Calculated properties

When CsScSe2 (C2/c) is calculated with r2SCAN, the calculated density is 3.546 g/cm^3, the mean NN distance is 2.876 Å, the a-axis length is 8.364 Å, the b-axis length is 12.54 Å, the c lattice constant is 6.658 Å and the angle β between the conventional lattice vectors a and c is 115.7 deg.
When Ga5B3Sb8 (R3m) is calculated with r2SCAN, the calculated density is 5.689 g/cm^3, the mean NN distance is 2.446 Å, the a-axis length is 4.104 Å, the c lattice constant is 81.33 Å and the average Sb-site bond length (first coordination sphere) is 2.508 Å.
We ran r2SCAN on rhombohedral Pt4Hg (R-3m) and found that its calculated density is 20.14 g/cm^3, its mean NN distance is 2.789 Å, its a-axis length is 2.857 Å, its c lattice constant is 34.31 Å and its average distance from the Hg site to its 12 nearest neighbors is 2.873 Å.
We ran r2SCAN on trigonal MgCdHg4Te6 (P3m1) and found that its calculated density is 6.705 g/cm^3, its mean NN distance is 2.834 Å, its a-axis length is 4.641 Å, its c lattice constant is 22.64 Å and its average distance from the Hg site to its 4 nearest neighbors is 2.846 Å.
When La3ZnCd (Cmcm) is calculated with r2SCAN, the calculated density is 6.533 g/cm^3, the mean NN distance is 3.278 Å, the a-axis length is 5.507 Å, the b-axis length is 19.92 Å, the c lattice constant is 5.511 Å and the average distance from Zn to its 8 nearest neighbors is 3.317 Å.
When Mg2ZnPb3Se3Te3 (P31m) is calculated with HSE06, the calculated density is 6.032 g/cm^3, the mean NN distance is 2.735 Å, the a-axis length is 7.446 Å, the c lattice constant is 7.770 Å and the average distance from the Pb site to its 4 nearest neighbors is 3.133 Å.
We ran r2SCAN on monoclinic PdTe2Se3 (Pm) and found that its calculated density is 6.463 g/cm^3, its mean NN distance is 2.603 Å, its a-axis length is 4.944 Å, its b-axis length is 3.954 Å, its c lattice constant is 7.869 Å and its angle β between the conventional lattice vectors a and c is 91.03 deg.
We ran r2SCAN on tetragonal KAuS2 (P4/mbm) and found that its calculated density is 5.022 g/cm^3, its mean NN distance is 2.615 Å, its a-axis length is 7.514 Å, its c lattice constant is 3.516 Å and its average distance from the S site to its 2 nearest neighbors is 2.366 Å.
When half-Heusler titanium cobalt antimonide (+0.8% equibiaxial strain in (001)) is calculated with PBEsol, the calculated density is 7.628 g/cm^3, the mean NN distance is 2.528 Å, the shortest center-to-vertex distance in the Ti coordination polyhedron is 2.528 Å, the longest Ti bond length in the first coordination shell is 2.528 Å and the lattice strain perpendicular to the (001) planes is -0.505 %.
In the lab, CaN2 (I4/mmm) shows a = 3.575, c = 5.984 Å (298 K, powder X-ray diffraction). We ran r2SCAN on tetragonal calcium diazenide (I4/mmm) and found that its calculated density is 2.980 g/cm^3, its mean NN distance is 1.614 Å, its a-axis length is 3.572 Å, its c lattice constant is 5.947 Å and its average distance from the Ca site to its 10 nearest neighbors is 2.551 Å.
We ran r2SCAN on orthorhombic ZnZr3 (Pmm2) and found that its calculated density is 6.691 g/cm^3, its mean NN distance is 3.010 Å, its a-axis length is 3.113 Å, its b-axis length is 5.055 Å, its c lattice constant is 5.347 Å and its average distance from the Zn site to its 12 nearest neighbors is 3.091 Å.
We ran r2SCAN on rhombohedral Ag2Zn3 (R-3m) and found that its calculated density is 8.974 g/cm^3, its mean NN distance is 2.658 Å, its a-axis length is 4.421 Å, its c lattice constant is 13.51 Å and its average distance from the Ag site to its 14 nearest neighbors is 2.884 Å.
We ran r2SCAN on rhombohedral MgTiSe3 (R-3) and found that its calculated density is 4.615 g/cm^3, its mean NN distance is 2.568 Å, its a-axis length is 6.535 Å, its c lattice constant is 18.04 Å and its average distance from the Ti site to its 6 nearest neighbors is 2.560 Å.
We ran r2SCAN on Au3VTe4 (P-43m) and found that its calculated density is 7.853 g/cm^3, its mean NN distance is 2.660 Å, its a-axis length is 6.246 Å and its average distance from the Au site to its 4 nearest neighbors is 2.685 Å.
When L1₂-ordered Pd3Ag (-2.25% equibiaxial strain in (001)) is calculated with r2SCAN, the calculated density is 11.66 g/cm^3, the mean NN distance is 2.731 Å, the shortest center-to-vertex distance in the Ag coordination polyhedron is 2.731 Å, the longest Ag bond length in the first coordination shell is 2.808 Å and the lattice strain perpendicular to the (001) planes is 3.151 %.
We ran r2SCAN on rhombohedral Ba2Pt2Zn (R-3m) and found that its calculated density is 7.143 g/cm^3, its mean NN distance is 2.860 Å, its a-axis length is 4.428 Å, its c lattice constant is 29.99 Å and its average distance from the Pt site to its 7 nearest neighbors is 2.821 Å.
When hexagonal LiSnN (P6_3mc) is calculated with HSE06, the calculated density is 5.136 g/cm^3, the mean NN distance is 2.190 Å, the a-axis length is 3.233 Å, the c lattice constant is 9.974 Å and the average distance from the Sn site to its 3 nearest neighbors is 2.185 Å.
We ran r2SCAN on rhombohedral Hg2Zn3S2Se3 (R3m) and found that its calculated density is 6.229 g/cm^3, its mean NN distance is 2.446 Å, its a-axis length is 4.058 Å, its c lattice constant is 50.37 Å and its average distance from the Hg site to its 4 nearest neighbors is 2.586 Å.
We ran r2SCAN on Zr4Al7B (P-6m2) and found that its calculated density is 4.545 g/cm^3, its mean NN distance is 2.508 Å, its a-axis length is 8.356 Å, its c lattice constant is 3.411 Å, its average distance from B to its 3 nearest neighbors is 2.227 Å and its average distance from Al to its 3 nearest neighbors is 2.443 Å.
When orthorhombic ZnSiPBi (I2_12_12_1) is calculated with HSE06, the calculated density is 5.725 g/cm^3, the mean NN distance is 2.426 Å, the a-axis length is 5.679 Å, the b-axis length is 5.888 Å, the c lattice constant is 11.57 Å and the average distance from the Bi site to its 4 nearest neighbors is 2.655 Å.
We ran r2SCAN on orthorhombic Mo3Cu (Cmmm) and found that its calculated density is 9.905 g/cm^3, its mean NN distance is 2.637 Å, its a-axis length is 3.199 Å, its b-axis length is 4.269 Å, its c lattice constant is 8.628 Å and its average distance from the Cu site to its 14 nearest neighbors is 2.822 Å.
We ran r2SCAN on Ba2Pt3 (R-3m) and found that its calculated density is 10.05 g/cm^3, its mean NN distance is 2.934 Å, its a-axis length is 4.432 Å, its c lattice constant is 25.05 Å and its average Pt-site bond length (first coordination sphere) is 2.872 Å.
We ran r2SCAN on Ru4NiPdAl4 (Amm2) and found that its calculated density is 8.478 g/cm^3, its mean NN distance is 2.551 Å, its a-axis length is 4.185 Å, its b-axis length is 4.186 Å, its c lattice constant is 15.15 Å and its average distance from Ni to its 14 nearest neighbors is 2.778 Å.
When In5P4As (R3m) is calculated with r2SCAN, the calculated density is 4.882 g/cm^3, the mean NN distance is 2.565 Å, the a-axis length is 4.205 Å, the c lattice constant is 51.51 Å and the average distance from the In site to its 4 nearest neighbors is 2.575 Å.
When Ti3Ru5 (P-6m2) is calculated with r2SCAN, the calculated density is 9.314 g/cm^3, the mean NN distance is 2.621 Å, the a-axis length is 2.830 Å, the c lattice constant is 16.68 Å and the average distance from the Ti site to its 12 nearest neighbors is 2.743 Å.
When orthorhombic BaCa2S3 (Immm) is calculated with PBEsol, the calculated density is 3.270 g/cm^3, the mean NN distance is 2.800 Å, the a-axis length is 4.114 Å, the b-axis length is 5.469 Å, the c lattice constant is 14.16 Å and the average distance from the Ca site to its 5 nearest neighbors is 2.729 Å.
We ran r2SCAN on trigonal Hf3C2O (P-3m1) and found that its calculated density is 12.87 g/cm^3, its mean NN distance is 2.257 Å, its a-axis length is 3.277 Å, its c lattice constant is 7.982 Å and its average distance from the O site to its 6 nearest neighbors is 2.399 Å.
When monoclinic CaLaAgSe3 (P2_1/m) is calculated with r2SCAN, the calculated density is 5.523 g/cm^3, the mean NN distance is 2.809 Å, the a-axis length is 8.476 Å, the b-axis length is 4.141 Å, the c lattice constant is 9.220 Å and the angle β between the conventional lattice vectors a and c is 103.3 deg.
When orthorhombic Ga3AlAs3N (Pmm2) is calculated with r2SCAN, the calculated density is 5.164 g/cm^3, the mean NN distance is 2.212 Å, the a-axis length is 3.761 Å, the b-axis length is 7.680 Å, the c lattice constant is 5.288 Å and the average distance from the As site to its 4 nearest neighbors is 2.424 Å.
When orthorhombic BaSrHgP2 (Cmc2_1) is calculated with HSE06, the calculated density is 5.696 g/cm^3, the mean NN distance is 2.847 Å, the a-axis length is 4.410 Å, the b-axis length is 17.17 Å, the c lattice constant is 7.508 Å and the average distance from the Hg site to its 4 nearest neighbors is 2.723 Å.
We ran r2SCAN on CsK2Sb (Fm-3m) (-2% biaxial strain in the (001) plane) and found that its calculated density is 3.497 g/cm^3, its mean NN distance is 3.718 Å, its shortest center-to-vertex distance in the K coordination polyhedron is 3.718 Å, its longest K bond length in the first coordination shell is 3.718 Å and its lattice strain perpendicular to the (001) planes is 1.803 %.
When orthorhombic CaLaPdAg (Amm2) is calculated with r2SCAN, the calculated density is 6.263 g/cm^3, the mean NN distance is 3.001 Å, the a-axis length is 4.466 Å, the b-axis length is 4.047 Å, the c lattice constant is 11.54 Å and the average distance from the Ag site to its 9 nearest neighbors is 3.101 Å.